Task: estimate the r²SCAN result for Fe$_3$Co$_7$ (#166).
Answer: volume 11 Å³ per atom

Task: estimate the r²SCAN result for Tb4Zr2N5 (C2/m).
Answer: volume 15 Å³ per atom

Q: What does r²SCAN give for Hf$_2$CuAl$_3$ (#194)?
A: The volume is 16 Å³ per atom.

Task: estimate the HSE06+D3 result for diantimony trioxide (#62).
Answer: volume 17 Å³ per atom
When Sb2O3 (Fd-3m) is measured, the volume is 17.10 Å³/atom (diffraction).

Task: estimate the r²SCAN result for Mn$_3$Fe$_3$BP$_2$ (#189).
Answer: volume 11 Å³ per atom

Task: estimate the r²SCAN result for ZrPdCuAu (Pmn21).
Answer: volume 16 Å³ per atom

Q: What does r²SCAN+rVV10 give for SrCaBi$_6$ (#225)?
A: The volume is 31 Å³ per atom.

Task: estimate the r²SCAN+rVV10 result for Cu$_2$CdGeTe$_2$S$_2$ (#5).
Answer: volume 24 Å³ per atom

Task: estimate the r²SCAN result for Sr$_{10}$La$_2$Cu$_3$O$_6$N$_6$ (#71).
Answer: volume 18 Å³ per atom

Task: estimate the r²SCAN+rVV10 result for Nb$_6$PdZn (#200).
Answer: volume 17 Å³ per atom

Q: What does r²SCAN give for KNa$_3$GeNb$_2$TeO$_{12}$ (#146)?
A: The volume is 12 Å³ per atom.

Task: estimate the r²SCAN result for Hf$_4$MoGe$_3$ (#140).
Answer: volume 18 Å³ per atom

Q: What does r²SCAN+rVV10 give for SrZrSb (#139)?
A: The volume is 29 Å³ per atom.

Q: What does r²SCAN give for Ba4PdIn2O8 (I4/mmm)?
A: The volume is 17 Å³ per atom.

Task: estimate the r²SCAN result for CaO2 (P42/mnm).
Answer: volume 13 Å³ per atom

Q: What does r²SCAN give for Pt$_4$Ge$_8$P (#221)?
A: The volume is 18 Å³ per atom.

Q: What does r²SCAN give for rhombohedral BiAlO3 (R3c)?
A: The volume is 11 Å³ per atom.

Q: What does r²SCAN give for Cs3Ca8Ni8Ru16Si8P16 (Immm)?
A: The volume is 18 Å³ per atom.

Q: What does HSE06 give for RuGaAl (#43)?
A: The volume is 14 Å³ per atom.

Task: estimate the r²SCAN result for Sc2Fe3Al (R-3m).
Answer: volume 15 Å³ per atom

Q: What does r²SCAN+rVV10 give for SbB3O6 (P212121)?
A: The volume is 13 Å³ per atom.

Task: estimate the r²SCAN result for ZrZn$_5$ (#216).
Answer: volume 16 Å³ per atom

Q: What does r²SCAN give for ullmannite-type BiIrSe?
A: The volume is 21 Å³ per atom.

Task: estimate the r²SCAN result for SrMg2Cl6 (P-31m).
Answer: volume 25 Å³ per atom

Q: What does r²SCANh give for W$_{24}$N$_{47}$F (#5)?
A: The volume is 20 Å³ per atom.

Q: What does r²SCAN give for La$_2$CoSi (#194)?
A: The volume is 28 Å³ per atom.

Q: What does r²SCAN+rVV10 give for CsBaTi$_5$NbSb$_8$ (#42)?
A: The volume is 25 Å³ per atom.

Task: estimate the r²SCAN+D4 result for Ga$_2$SiS$_2$ (#160).
Answer: volume 21 Å³ per atom

Task: estimate the r²SCAN+rVV10 result for KNb$_6$Ga$_2$Sn$_2$Sb$_4$ (#191).
Answer: volume 26 Å³ per atom

Q: What does HSE06 give for RaSn2O5 (C2/c)?
A: The volume is 17 Å³ per atom.

Q: What does r²SCAN+rVV10 give for CuSn2Sb3 (Cc)?
A: The volume is 31 Å³ per atom.

Q: What does r²SCAN give for Cu2MgSnSe4 (I-4)?
A: The volume is 24 Å³ per atom.